ZnSiO3 (Ibam), +1% uniaxial strain along [010] by HSE06@PBE -> calculated smallest direct gap 5.571 eV
Sn2S3Se (P21/m), -2.25% biaxial strain in the (001) plane, other dimensions held by PBE0@PBE -> calculated smallest direct gap 2.235 eV
ZrTiS<sub>2</sub>Se<sub>2</sub> (No. 156), biaxially strained by -1.5% in the (0001) plane by HSE06 (remark: doubtful: the step to a band edge, which was taken from another method's bands, may not hold here) -> calculated smallest direct gap 0.731 eV
Ba<sub>2</sub>HfPbO<sub>6</sub> (No. 123), ε_[001] = +1.2%, uniaxial by HSE06 -> calculated smallest direct gap 1.862 eV
YAlN<sub>2</sub> (No. 166) by GW (G0W0 from PBE) -> calculated smallest direct gap 3.004 eV
B<sub>3</sub>Sb<sub>2</sub>As (No. 44) by WC -> calculated smallest direct gap 1.199 eV
In<sub>4</sub>GaAlN<sub>6</sub> (No. 8), ε_[001] = +2%, uniaxial by revPBE -> calculated smallest direct gap 0.263 eV
cinnabar HgTe by HSE06@PBE -> calculated smallest direct gap 1.275 eV [measured: HgTe (F-43m): band gap = 0 eV (a semimetal, at an unstated temperature)]
ordered Mg<sub>0.5</sub>Zn<sub>0.5</sub>O (No. 156), -3% axial strain along [0001] at fixed cross-section by PBE+D3(BJ) -> calculated smallest direct gap 1.900 eV [measured: Mg0.5Zn0.5O (alloy, P63mc): band gap = 4.5 eV (film)]
AlN (Fm-3m), at 1.5 GPa by PBE0+D3(BJ) -> calculated smallest direct gap 8.014 eV [measured: AlN (F-43m): smallest direct gap = 5.93 eV (film, spectroscopic ellipsometry)]
YZnGaO<sub>4</sub> (No. 160) by PBEsol -> calculated smallest direct gap 2.487 eV
ordered Ge<sub>1.5</sub>Si<sub>1.5</sub>N<sub>4</sub> (No. 174), +2% axial strain along [0001] at fixed cross-section by HSE06@PBE -> calculated smallest direct gap 4.193 eV
ordered PbSe<sub>0.8</sub>Te<sub>0.2</sub> (No. 12), pressure: 0.5 GPa by HSE06 -> calculated smallest direct gap 0.903 eV
hexagonal diamond Si, +1% biaxial strain parallel to (10-10), zero out-of-plane strain by GW (G0W0 from LDA) -> calculated smallest direct gap 1.490 eV [measured: unstrained Si (Fd-3m): smallest direct gap = 3.4 eV (298 K, at Γ)]
LiAlNBr (No. 160) by r²SCAN+rVV10 -> calculated smallest direct gap 0.305 eV
ordered Ga<sub>0.5</sub>In<sub>1.5</sub>O<sub>3</sub> (No. 146) by HSE06@PBE -> calculated smallest direct gap 3.198 eV